Simulation summary

Within DFT (PBE), PdNi3Ge2Si2 (space group Pm) is found to have a cell volume per atom of 13.7 A^3/atom.

Within SevenNet-0 (machine-learned potential), VTaNb2N4 (space group P4/mmm) is found to have a cell volume per atom of 10.5 A^3/atom.

Experimentally, CuAlO2 (R-3m) has a volume of 10.04 Å³/atom (diffraction). Within DFT (PBEsol), CuAlO2 (space group P3m1) is found to have a cell volume per atom of 10.9 A^3/atom.

ordered W0.6Mo0.4 (space group Fmmm) ((001) plane strained biaxially by -2%) was studied in EAM (force field), where its cell volume per atom equals 15.4 A^3/atom.

Within DFT (r2SCAN), Ru8CuAl7 (space group I4/mmm) ((001) plane strained biaxially by +1%) is found to have a cell volume per atom of 13.3 A^3/atom.

Experiment gives LaSe (Fm-3m) a volume of 27.60 Å³/atom (diffraction). rock-salt LaSe (space group Fm-3m) was studied in CHGNet 0.3.0 (machine-learned potential), where its cell volume per atom equals 28.6 A^3/atom.

In3V3N8 (space group P-6) was studied in DFT (PBE), where its cell volume per atom equals 15.2 A^3/atom.

ZrBeSi (space group P63/mmc) was studied in PET-MAD-S 1.6 (machine-learned potential), where its cell volume per atom equals 14.5 A^3/atom.

Within DFT (LDA), TiMoCSn (space group Pmm2) (at 1.5 GPa) is found to have a cell volume per atom of 16.7 A^3/atom.

Within DFT (PBEsol), Ba2ZrTiO6 (space group P4/mmm) ((110) plane strained biaxially by +2%) is found to have a cell volume per atom of 14.0 A^3/atom.

As measured, unstrained AlAs (F-43m) has a volume of 22.67 Å³/atom (diffraction). Within DFT (PBEsol), wurtzite AlAs ((10-10) plane strained biaxially by -3%) is found to have a cell volume per atom of 22.1 A^3/atom.

Within MACE-MPA-0+D3(BJ) (machine-learned potential), CaAl2ZrO6 (space group R32) (under an applied pressure of 1.5 GPa) is found to have a cell volume per atom of 9.8 A^3/atom.